Task: estimate the r²SCAN result for monoclinic YScInN3 [C2/m, No. 12].
Answer: enthalpy of formation -1.35 eV per atom

Task: estimate the LDA result for VAg3 [Pm-3m] (remark: doubtful: it includes the strain energy of another functional's geometry).
Answer: enthalpy of formation 0.45 eV per atom

Task: estimate the AM05 result for trigonal Cs3Bi2Br9 (cesium bismuth bromide) [P-3m1, No. 164] (remark: doubtful: it includes the strain energy of another functional's geometry).
Answer: enthalpy of formation -1.30 eV per atom

Task: estimate the rSCAN result for orthorhombic WMo2ReS8 [Imm2, No. 44] (remark: doubtful: it includes the strain energy of another functional's geometry).
Answer: enthalpy of formation -0.80 eV per atom

Q: What does PBEsol give for FeTi2S4 [C2/m]?
A: The enthalpy of formation is -1.27 eV per atom.

Q: What does r²SCAN give for rhombohedral Hf8C5 [R-3m, No. 166]?
A: The enthalpy of formation is -0.94 eV per atom.

Task: estimate the rev-vdW-DF2 result for TiSnSSe3 [Pm].
Answer: enthalpy of formation -0.74 eV per atom

Q: What does LDA give for tetragonal Cu2As [P4/nmm, No. 129] (remark: doubtful: it includes the strain energy of another functional's geometry)?
A: The enthalpy of formation is 0.06 eV per atom.

Task: estimate the PBE+D3 result for monoclinic Au6Ag [C2/m, No. 12] (remark: doubtful: it includes the strain energy of another functional's geometry).
Answer: enthalpy of formation -0.02 eV per atom

Q: What does LDA give for rhombohedral Sc2O3 (scandium oxide) [R-3c, No. 167]?
A: The enthalpy of formation is -4.11 eV per atom.
Experiment gives Sc2O3 (Ia-3) a formation enthalpy of -1910.6 kJ/mol.

Q: What does r²SCAN give for trigonal BaNb2O6 (barium metaniobate) [P-31m, No. 162]?
A: The enthalpy of formation is -3.11 eV per atom.

Q: What does r²SCAN give for rutile tin dioxide (remark: doubtful: it includes the strain energy of another functional's geometry)?
A: The enthalpy of formation is -1.96 eV per atom.
Experimentally, SnO2 (P42/mnm) has a formation enthalpy of -577.63 kJ/mol (tetragonal, 298 K).

Q: What does LDA give for rhombohedral MnFeO3 [R3c, No. 161] (remark: not the ground state; doubtful: it includes the strain energy of another functional's geometry)?
A: The enthalpy of formation is -1.67 eV per atom.

Q: What does r²SCAN give for α-cristobalite germanium dioxide (remark: doubtful: it includes the strain energy of another functional's geometry)?
A: The enthalpy of formation is -1.77 eV per atom.
Experiment gives GeO2 (phase not stated) a formation enthalpy of -580 kJ/mol (298 K).

Task: estimate the RPBE result for orthorhombic ScNb3Re2 [Imm2, No. 44] (remark: doubtful: it includes the strain energy of another functional's geometry).
Answer: enthalpy of formation -0.15 eV per atom

Q: What does LDA give for monoclinic RuCoAl2 [P2_1, No. 4]?
A: The enthalpy of formation is -0.45 eV per atom.

Q: What does RPBE give for rhombohedral ordered ScIn0.5Ga0.5O3 [R3, No. 146] (remark: doubtful: it includes the strain energy of another functional's geometry)?
A: The enthalpy of formation is -2.38 eV per atom.

Q: What does PBEsol give for InGaAl4P6 [Cm]?
A: The enthalpy of formation is -0.48 eV per atom.

Q: What does LDA give for In4AsP3 [P-43m]?
A: The enthalpy of formation is -0.21 eV per atom.

Q: What does r²SCAN give for tetragonal Fe7Co4Ni3 [P4/mmm, No. 123] (remark: doubtful: it includes the strain energy of another functional's geometry)?
A: The enthalpy of formation is -0.11 eV per atom.

Task: estimate the RPBE+D3 result for rhombohedral ordered In0.5AlGa0.5O3 [R3, No. 146] (remark: doubtful: it includes the strain energy of another functional's geometry).
Answer: enthalpy of formation -2.20 eV per atom

Q: What does LAK give for Al4Sb3As [P-43m]?
A: The enthalpy of formation is -0.30 eV per atom.

Task: estimate the PET-OMat-S (machine-learned potential) result for hexagonal NiPt [P-6m2, No. 187].
Answer: enthalpy of formation -0.02 eV per atom
When NiPt (P4/mmm) is measured, the formation enthalpy is -19 kJ/mol (298 K, calorimetry).

Q: What does PBEsol give for trigonal TiSnSi2O8 [P3m1, No. 156]?
A: The enthalpy of formation is -2.47 eV per atom.